Computed values

| formula | space group | system | method | remark | result | expt. |
|---|---|---|---|---|---|---|
| cesium uranate | I4/mmm | +1.5% isotropic strain within the (001) plane | PBEsol | - | calculated Eg (direct) 1.803 eV | - |
| phosphoric acid | Cm | - | HSE06+D3 | doubtful: it relaxed to a cell whose proportions differ from the given one's by over 8% | calculated Eg (direct) 8.211 eV; hole effective mass mh* harmonically averaged over directions 4.386 m_e | - |
| AlCd2NS2 | Cmc21 | same cell size and shape as Zn2AlNS2 | evGW0@PBEsol | - | calculated Eg (direct) 3.150 eV | - |
| Cu2HgSeSiTe3 | Cm | +1% isotropic strain within the (100) plane | HSE06 | - | calculated Eg (direct) 0.702 eV | - |
| AsCd2Cs4Mg2Sb3 | Fmm2 | - | HSE06 | - | calculated Eg (direct) 0.928 eV | - |
| CdPb2SSe2 | I4mm | -0.8% isotropic strain within the (001) plane | r²SCAN | doubtful: the gap is so narrow that the bands may be crossed or inverted | calculated Eg (direct) 1.104 eV | - |
| Au2I4KTl | I222 | - | GAM | - | calculated Eg (direct) 2.704 eV | - |
| Cu2SiSe3 | P21/c | -1.5% biaxial strain in the (001) plane | M11 | - | calculated Eg (direct) 6.683 eV | - |
| BaCdLa2S5 | I4/mcm | - | HSE06 | - | calculated Eg (direct) 2.064 eV | - |
| carbon dioxide | C2/c | - | EV93 | - | calculated Eg (direct) 6.979 eV | - |
| ilmenite-type ZnSnO3 | R-3 | -0.5% uniaxial strain along [0001] | LDA | - | calculated Eg (direct) 1.446 eV | unstrained ZnSnO3 (R-3): band gap 3.7 eV (powder, optical absorption) |
| O6Sr2TiZr | C2/m | - | HSE06 | - | calculated Eg (direct) 4.248 eV | - |
| BrCsF2 | R-3m | same cell size and shape as CsClF2 | HSE06 | doubtful: it relaxed to a cell whose proportions differ from the given one's by over 8% | calculated Eg (direct) 5.130 eV; hole effective mass mh* harmonically averaged over directions 3.589 m_e | - |
| Si5Sn | C222 | - | HSE06 | - | calculated Eg (direct) 1.008 eV | - |
| ISe2 | C2/m | - | HSEsol | - | calculated Eg (direct) 1.332 eV | - |
| BiN9 | R-3 | - | LDA | - | calculated Eg (direct) 2.843 eV | - |
| Mg2PbSeTe4Zn2 | Cm | - | HSE06 | - | calculated Eg (direct) 2.080 eV | - |
| KLiO4S | I-4 | - | TASK | - | calculated Eg (direct) 8.905 eV | - |
| Ni3PtSb4Ti3 | Cm | - | GW (G0W0 from r2SCAN) | - | calculated Eg (direct) 1.169 eV | - |
| SeSnTe | I212121 | - | B1WC | - | calculated Eg (direct) 2.060 eV; median optical excitation energy 4.998 eV | - |
| MgHg2Be2S5 | I-4m2 | on the lattice of MgHg2Be2Se5 | HSE06 | - | calculated Eg (direct) 1.935 eV | - |
| InSiTe3 | P-31m | under +4.5% shear between [11-20] and [1-100] | LDA | - | calculated Eg (direct) 0.498 eV | - |
| ZnScAlSe2Te2 | C2 | - | PBE0-1/3 | - | calculated Eg (direct) 3.221 eV | - |
| AgAlCd2Se4 | Cm | +3% uniaxial deformation along [100] | PBEsol | doubtful: the gap is so narrow that the bands may be crossed or inverted | calculated Eg (direct) 0.118 eV | - |
| CaPb2SrTe4 | P2/m | - | HSE12 | - | calculated Eg (direct) 2.268 eV | - |
| Fe2As2TeSe | P-1 | - | HSE06 | - | calculated Eg (direct) 1.646 eV | - |
| AgAuS4 | P2/c | - | HSE06 | - | calculated Eg (direct) 1.742 eV | - |
| LiMgNaSe4Zr | P2/m | -1.5% uniaxial deformation along [100] | HSE06 | - | calculated Eg (direct) 1.274 eV; hole effective mass mh* harmonically averaged over directions 0.450 m_e; E_strain 1.303 meV per atom; longitudinal stress in uniaxial tension (+) or compression (−) -1.256 GPa | - |
| ClI5K2Na4 | C2/m | - | DSH | - | calculated Eg (direct) 5.881 eV | - |
| Cu3AgCd2Si2Se8 | C2 | - | SCAN | - | calculated Eg (direct) 0.605 eV | - |
| CuCd2AlTe4 | I-42m | - | HSE06 | - | calculated Eg (direct) 1.827 eV; polycrystalline shear modulus in the Voigt-Reuss-Hill approximation 18.83 GPa; E_VRH 49.46 GPa; elastic modulus C11 60.33 GPa; elastic modulus C12 35.84 GPa; elastic modulus C13 36.33 GPa | - |
| Mg3Cd2HgTe6 | Cm | -1.5% uniaxial strain along [100] | r²SCAN | - | calculated Eg (direct) 1.411 eV | - |